First-principles data

## hexagonal gallium(III) phosphide, +2.4% uniaxial deformation along [11-20]
rVV10 results
energy difference ΔE with respect to the unstrained lattice: 4.663 meV/atom
tension-positive uniaxial stress: 2.936 GPa

## rock-salt BaTe (Fm-3m)
AM05 results
volume per atom: 42.8 A^3/atom
experiment: volume 42.62 Å³/atom (diffraction)

## rock salt scandium mononitride
PBEsol results
bulk modulus B_0: 214 GPa
experiment: bulk modulus 221 GPa (powder, synchrotron XRD in a diamond anvil cell to 53.9 GPa)

## SnCd3Se3Te (P4mm)
rev-vdW-DF2 results
computed energy band gap: 0.00 eV

## ilmenite-type LiNbO3 (R-3), -2.25% biaxial strain in the (0001) plane
PET-OMAD-S (machine-learned potential) results
energy difference ΔE with respect to the unstrained lattice: 10.78 meV/atom
average in-plane stress (tensile positive): -7.229 GPa

## Cu2PF (No. 115)
PBE+D3(BJ) results
remark: doubtful: it relaxed to a cell whose proportions differ from the given one's by over 8%
enthalpy of formation: -0.38 eV per atom

## InSc2N3 (No. 164), (0001)-plane biaxial strain: +2%
r2SCAN+D3(BJ) results
low-frequency dielectric constant: 46.4

## Heusler SnNi2Mn (No. 225)
LDA results
volume per atom: 12.8 A^3/atom
experiment: volume 13.85 Å³/atom (diffraction)

## InMn3HoSe6 (No. 1)
PBE results
remark: 4f levels left out
computed k-mesh bandgap (can be wider than the actual bandgap, values under 0.1 eV given as 0): 1.32 eV

## PtCo5Fe4 (No. 65)
LDA results
net magnetization: 1.92 μB/atom

## vanadium monoxide (VO) (No. 166), under uniaxial strain of +1% in the [0001] direction, other dimensions fixed
PBE results
mean nearest-neighbour distance: 2.147 Å
shortest O–X distance (X in the first shell): 2.147 Å
longest O bond length in the first coordination shell: 2.147 Å

## Y2SmO4Cl (No. 123), pressurized to 3 GPa
PBE results
length of lattice vector a: 3.898 Å
c: 8.825 Å
density ρ: 5.296 g/cm3
mean nearest-neighbour distance: 2.346 Å
average Sm-site bond length (8 nearest neighbors): 2.422 Å

## indium monosulfide (InS), atomically thin sheet, isotropic in-plane strain of +1.5%
PBE results
electron affinity (EA): 4.83 eV

## SnPb6S7 (No. 148)
SevenNet-0 (machine-learned potential) results
volume per atom: 26.8 A^3/atom

## β-silicon nitride, under biaxial strain of +1% in the (0001) plane, other dimensions fixed
PBEsol+D3(BJ) results
energy difference ΔE with respect to the unstrained lattice: 3.828 meV/atom
average in-plane stress (tensile positive): 5.744 GPa

## NiMo3 (No. 221)
r2SCAN results
density of electronic states g(E) within roughly 0.2 eV on either side of the Fermi level: 0.785 states/eV per atom
Fermi velocity averaged over the Fermi surface: 5.456 10⁵ m/s